Computed values

In the lab, C (cubic, Fd-3m) shows a bulk modulus of 442 GPa (298 K). Within MACE-MPA-0 (machine-learned potential), hexagonal diamond (carbon) is found to have a bulk modulus B_0 of 413 GPa. Within PBEsol, InGaAlAs3 (P3m1, #156) is found to have a bulk modulus B_0 of 65 GPa. As measured, Mg2Ge (Fm-3m) has a bulk modulus of 54.6 GPa (single crystal, from measured single-crystal elastic constants). Within PET-OMAD-S (machine-learned potential), cubic dimagnesium germanide is found to have a bulk modulus B_0 of 49 GPa. sulvanite Cu3NbS4 (P-43m) was studied in PBEsol, where its bulk modulus B_0 equals 46 GPa. Within PET-OMat-S (machine-learned potential), BaAg2Al (R-3m, #166) is found to have a bulk modulus B_0 of 40 GPa. Cu3Au-type Pd3Mn was studied in PBE, where its bulk modulus B_0 equals 151 GPa. Experiment gives AlSb (zincblende, F-43m) a bulk modulus of 57 GPa (EDXD). Within PBEsol, aluminium antimonide (Cmcm, #63) is found to have a bulk modulus B_0 of 56 GPa. Within PBE, silver subfluoride (Ag2F) (P-3m1, #164) is found to have a bulk modulus B_0 of 80 GPa. Ni8Ge5Si3 (Pm, #6) was studied in SevenNet-0 (machine-learned potential), where its bulk modulus B_0 equals 141 GPa. ZrSi5C2Ge4 (Pm, #6) was studied in PET-MAD-S 1.6 (machine-learned potential), where its bulk modulus B_0 equals 92 GPa. Within PET-MAD-S 1.6 (machine-learned potential), TaW2Mo2C5 (P-6m2, #187) (13% unlike-species pairs, P-6m2 ordering) is found to have a bulk modulus B_0 of 292 GPa. Within PBEsol, GaAl2As2Bi (P3m1) is found to have a bulk modulus B_0 of 58 GPa. Ag5CuSn2 (Pmm2) was studied in PET-MAD-S 1.6 (machine-learned potential), where its bulk modulus B_0 equals 83 GPa. CdZnSSe (Pmm2, #25) was studied in PBE, where its bulk modulus B_0 equals 56 GPa. MgCd2Mn3Te6 (P4/mmm, #123) was studied in MACE-MPA-0 (machine-learned potential), where its bulk modulus B_0 equals 47 GPa. Within MACE-MPA-0 (machine-learned potential), KBiHf2O6 (Amm2, #38) is found to have a bulk modulus B_0 of 135 GPa. Within PET-OMAD-S (machine-learned potential), K2TaVO6 (Fm-3m, #225) (in the unit cell of K2TaNbO6) is found to have a bulk modulus B_0 of 129 GPa. Within PET-OMat-S (machine-learned potential), MgHgW2O8 (P2) is found to have a bulk modulus B_0 of 116 GPa. RbTlTe2 (P63/mmc) was studied in PBEsol, where its bulk modulus B_0 equals 25 GPa. Within PBEsol, Sc3TlC (Pm-3m) is found to have a bulk modulus B_0 of 106 GPa. In the lab, SnS2 (P-3m1) shows a bulk modulus of 27.9 GPa. Within r2SCAN+rVV10, stannic sulfide (Fd-3m, #227) is found to have a bulk modulus B_0 of 48 GPa. Within GFN1-xTB (tight binding), Ga3PAs2 (Imm2, #44) is found to have a bulk modulus B_0 of 61 GPa. Within PET-MAD-S 1.6 (machine-learned potential), Li2HfWO6 (P4/m, #83) is found to have a bulk modulus B_0 of 150 GPa. MnZn (Pm-3m, #221) was studied in PBEsol, where its bulk modulus B_0 equals 143 GPa. Within GFN1-xTB (tight binding), SiGe (Imm2, #44) is found to have a bulk modulus B_0 of 71 GPa. Sr2TiMoS6 (I4/m, #87) was studied in MACE-MPA-0 (machine-learned potential), where its bulk modulus B_0 equals 72 GPa. Within PET-OMat-S (machine-learned potential), YSc6GaN8 (C2/m) is found to have a bulk modulus B_0 of 185 GPa. KRbH2 (P4/mmm) was studied in PBE, where its bulk modulus B_0 equals 14 GPa. When GeSe (Pnma) is measured, the bulk modulus is 37.9 GPa. rhombohedral germanium(II) selenide was studied in PET-OMAD-S (machine-learned potential), where its bulk modulus B_0 equals 40 GPa. Measurements on HgS (P3221) find a bulk modulus of 19.4 GPa (powder, high-pressure X-ray diffraction to 20 GPa). Within r2SCAN, metacinnabar (mercury(II) sulfide) is found to have a bulk modulus B_0 of 58 GPa. LiAgIn2Te4 (I-4) was studied in PBE+D3, where its bulk modulus B_0 equals 35 GPa. Within MACE-MPA-0 (machine-learned potential), Cs2K3AgO2Te (P-4m2, #115) is found to have a bulk modulus B_0 of 21 GPa.